Computed values

When LaSc2In (space group P4/mmm) is calculated with PBEsol, the DOS within ~0.2 eV of EF is 0.942 states/eV per atom and the Fermi velocity averaged over the Fermi surface is 2.940 10⁵ m/s.

When cubic trihafnium tetranitride (uniaxial [110] strain of -1.5%) is calculated with HSE06, the calculated density is 13.18 g/cm^3, the mean nearest-neighbor separation is 2.186 Å, the min. Hf–1NN distance is 2.186 Å, the maximum distance from Hf to its first-shell neighbors is 2.469 Å and the avg. transverse strain εT is 0.419 %. In experiments on unstrained Hf3N4 (cubic (c-Hf3N4), I-43d), the density is 13.06 g/cm³.

When NiPt₅Cu₄Ga₂ (space group C2/m) (external pressure of 4 GPa) is calculated with optB86b-vdW, the DOS within ~0.4 eV of EF is 0.434 states/eV per atom.

When Ni₂In₃ (space group P3̄m1) (uniaxial [112̄0] strain of +1.6%) is calculated with r2SCAN, the DOS within ~0.2 eV of EF is 0.319 states/eV per atom, the strain energy per atom is 1.848 meV per atom and the axial stress under uniaxial loading (tensile positive) is 2.000 GPa.

When Al₄PN₂Sb (space group P4̄m2) is calculated with r2SCAN (remark: without LO-TO splitting), the ω_max(Γ) is 652 1/cm.

We ran SCAN on zirconium monogermanide (space group Fm3̄m) and found that its E_f is -0.9 eV atom⁻¹.

We ran SevenNet-0 (machine-learned potential) on In₄NPAs₂ (space group P3m1) and found that its bulk elastic modulus is 51 GPa.

We ran r2SCAN on NbMo₃CN (space group Imm2) and found that its electrical resistivity at 300 K is 40 μΩ cm.

We ran TM on MgCu2-type YNi₂ and found that its atomic volume is 15 Å³ per atom. As measured, it has a volume of 15.36 Å³/atom (diffraction).

We ran mBJ on InAl₂As₂Sb (space group Pm) and found that its directionally averaged hole effective mass (harmonic mean) is 0.247 m_0.

When TaRhRuCu (space group F-43m) is calculated with r2SCAN, the DOS within ~0.2 eV of EF is 1.047 states/eV per atom and the Fermi velocity averaged over the Fermi surface is 2.763 10⁵ m/s.

We ran PBEsol on BaSn₃Te₄ (space group Pm3̄m) and found that its Voigt–Reuss–Hill shear modulus is 20.90 GPa, its aggregate Young's modulus Y (VRH) is 53.88 GPa, its highest Γ-point phonon frequency of the simulation cell is 161.7 1/cm, its isotropic Poisson ratio (VRH) is 0.289, its polycrystalline P-wave velocity is 3.397 km s⁻¹ and its vt (polycrystal) is 1.850 km s⁻¹.

We ran PBEsol on K₂NaPO₄ (space group I4̄) (remark: doubtful) and found that its directionally averaged hole effective mass (harmonic mean) is 7.970 m_0.

We ran r2SCAN on Pd₂AuCu (space group P4/mmm) and found that its calculated density is 13.28 g/cm^3, its mean nearest-neighbor separation is 2.738 Å, its unit cell dimension a is 3.872 Å, its cell length c is 3.949 Å and its average nearest-neighbor distance at the 12-coordinate Pd site is 2.756 Å.

We ran MACE-MPA-0 (machine-learned potential) on Sr2Cu3Ge (space group R-3m) and found that its elastic tensor component C44 is 15.11 GPa, its isotropic Poisson ratio (VRH) is 0.316, its polycrystalline P-wave velocity is 3.415 km s⁻¹, its vt (polycrystal) is 1.770 km s⁻¹ and its Debye temperature from elastic constants is 215.7 K.

We ran r2SCAN on Ti₂CSn (space group R3̄m) and found that its atomic volume is 15 Å³ per atom.

We ran r2SCAN+rVV10 on Cs₂PbClI₅ (space group I4mm) and found that its atomic volume is 43 Å³ per atom.

When Cs₂SiH₆ (space group Fm3̄m) is calculated with MACE-MPA-0 (machine-learned potential), the E_f is -0.3 eV atom⁻¹.

We ran RPA@PBEsol on Ta₂WCo (space group Fm3̄m) (remark: doubtful: it includes the strain energy of another functional's geometry) and found that its E_f is -0.1 eV atom⁻¹.

When NaLiSc₂Se₄ (space group I4̄) is calculated with r2SCAN, the frequency of the lowest Γ-point optical mode (negative values denote imaginary frequencies) is 63.14 1/cm, the mean electronic dielectric constant ε∞ is 4.438, the n_avg (long-wavelength limit, mean over directions) is 2.107 and the optical anisotropy Δn (ne − no) is 0.049.

When SrCaZnN₂ (space group I4mm) is calculated with SevenNet-l3i5 (machine-learned potential), the frequency of the lowest Γ-point optical mode (negative values denote imaginary frequencies) is 114.3 1/cm.

When CaSnN₂ (space group I4̄2d) is calculated with DSH, the calculated smallest valence-to-conduction band gap at the same k-point is 2.708 eV. Experiment gives CaSnN2 (R-3m) a band gap of 2.3 eV (UV-vis diffuse reflectance).

We ran HSE06 on Al₂B₄As₃P₃ (space group Cm) and found that its ΔE_mix vs. P3m1 AlB₂As₃ and P3m1 AlB₂P₃ is 8.636 meV per atom.

We ran PET-OMat-S (machine-learned potential) on CuHg2GaTeS3 (space group P1) and found that its vt (polycrystal) is 1.832 km s⁻¹ and its Debye temperature from elastic constants is 209.3 K.